Computed values

| Compound | Space group | Case | experimental value | Functional | Volume [Å³/atom] |
|---|---|---|---|---|---|
| Pb4Sb2O | I4/mmm | - | - | PBEsol | 28 |
| spinel Ni3S4 | - | - | volume = 16.05 Å³/atom (diffraction) | r2SCAN | 15 |
| Mg2SnO3 | P-3m1 | - | - | MACE-MPA-0 (machine-learned potential) | 12 |
| CuS | P42/mmc | +3% uniaxial strain parallel to [110] | unstrained CuS (P63/mmc): volume = 16.82 Å³/atom (55 K, diffraction) | r2SCAN+D4 | 18 |
| PbGeO2 | P4/nmm | - | - | rev-vdW-DF2 | 18 |
| Tl2CS | R-3m | - | - | PBEsol | 19 |
| GeSn | Fm-3m | - | - | GFN1-xTB (tight binding) | 21 |
| BaRh2P2 | I4/mmm | - | - | PBEsol | 19 |
| sinoite (Si2N2O) | - | -1% equibiaxial strain in (100) | unstrained Si2N2O (Cmc21): volume = 11.82 Å³/atom (diffraction) | PBEsol | 12 |
| LiYAgP2 | Pmmm | +1% uniaxial strain parallel to [010] | - | vdW-DF-cx | 17 |
| InGaN2 | R-3m | - | - | r2SCAN | 11 |
| Sc2SeTe2 | P-6m2 | - | - | PBE | 31 |